Task: estimate the HSE06 result for MnRh2In in P4/mmm (-1% isotropic strain within the (001) plane).
Answer: volume 15.2 Å3/atom

In experiments on Sr3Cr2O8 (R-3m), the volume is 13.89 Å³/atom (diffraction).
Q: What does r2SCAN give for Sr3Cr2O8 in R-3m?
A: The volume is 13.9 Å3/atom.

Task: estimate the WC result for Cd6Si2NF in Fm-3m.
Answer: volume 18.8 Å3/atom

Q: What does MACE-MPA-0 (machine-learned potential) give for Ca2BiI in R-3m (P2/m order with 50% unlike pairs)?
A: The volume is 37.3 Å3/atom.